CuGaTeS (I212121), temperature: 600, bands: hse06, carriers: holes, doping: 19 by perturbation theory (r²SCAN) => high-frequency dielectric constant ε∞ used in the AMSET calculation 9.7
Sm-type Tm by r²SCAN => mean atomic volume 30 A^3/atom; vs measured: Tm (P63/mmc): volume = 30.10 Å³/atom (diffraction)
SrYScTe4 (Pnma, no. 62), (100) slab by r²SCAN => IP 4.8 eV
Ac4GeSe3 (I4/mmm, no. 139) by r²SCAN => compression modulus 62 GPa
NaTlTe (P4/nmm), (100) surface by r²SCAN+rVV10 => surface energy per unit area 0.3 J m-2
scheelite-type BaMoO4 by r²SCANh => ΔHf -2.7 eV per atom; vs measured: formation enthalpy = -1545.6 kJ/mol, or -2.6698 eV/atom (precipitated)
K2PtTe2 (Cmc2_1, no. 36) by r²SCAN+rVV10 => D_calc 5.38 g/cm3, decomposition energy (negative if stable) 18 meV atom⁻¹, atomisation energy per atom 3.51 eV per atom
Cu2ZrGa (P6_3/mmc, no. 194) by anisotropic Eliashberg theory in r²SCAN => Tc (anisotropic Eliashberg, r2SCAN, any SOC correction included) 0.5 K
MgSiAsP (I212121) by r²SCAN => ΔHf -0.5 eV per atom
Ba3Lu4O9 (R32, no. 155), (10-17) slab by r²SCAN => surface energy per unit area 1.1 J m-2
Y6AlSi2 (P-62m, no. 189) by r²SCAN => D_calc 4.32 g/cm3, decomposition energy (negative if stable) 47 meV atom⁻¹, atomisation energy per atom 4.71 eV per atom, electronic DOS g(EF) 0.53 per eV per atom
Pt3Pb2Te2 (Pmmn) by r²SCAN => ratio of the second-largest to the largest principal plasma energy 0.96, flat-surface solar absorptance 51 %, daylight transmittance at a film thickness of 10 nm 31 %, LSPR quality factor −ε′/ε″ (λ = 633 nm) 0.00, optical reflectivity at a wavelength of 633 nm 45 %, reflectance difference between polarizations at 633 nm 7 points
Th4SiBi3 (P2/c, no. 13), (10-1) slab by r²SCAN+rVV10 => work function φ 3.5 eV
MnCu (P4/mmm) by r²SCAN => mean atomic volume 13 A^3/atom
CuV2O6 (P-1) by r²SCAN+U => ΔHf -2.0 eV per atom
Ta2Te3 (C2/m, no. 12) by rev-vdW-DF2 => ΔHf -0.3 eV per atom
SrNi2P4 (Fddd), gap: HSE06, wavelength: 193, period: 100, width: 30, height: 300 by r²SCAN, with independent particles => index of refraction of the film at 193 nm 1.97, film extinction coefficient at 193 nm 1.82
Er2O2Te (C2/c, no. 15), (100) slab by r²SCAN => surface energy per unit area 0.7 J m-2
ScNiGe (Pnma), (100) surface, no spin by r²SCAN => surface energy per unit area 1.8 J m-2
LaScPd (P4/nmm, no. 129) by r²SCAN => D_calc 6.35 g/cm3, decomposition energy (negative if stable) 7 meV atom⁻¹, electronic DOS g(EF) 1.09 per eV per atom
SrFe2OS2 (Pmmn, no. 59) by r²SCAN => mean atomic volume 19 A^3/atom
Th2Ge3Sb (Amm2, no. 38), spin-orbit: if heavy by the bands' velocities (r²SCAN, with PBEsol's spin-orbit correction) => bare plasma frequency from the r2SCAN functional, after any correction for spin-orbit effects 3.63 eV
HfZr2Co9 (R-3m, no. 166) by r²SCAN => D_calc 9.30 g/cm3, decomposition energy (negative if stable) 65 meV atom⁻¹, atomisation energy per atom 5.19 eV per atom, electronic DOS g(EF) 1.04 per eV per atom
Nb2Cr2C3 (C2/m) by r²SCAN => shear modulus of elasticity 152 GPa, elastic modulus 373 GPa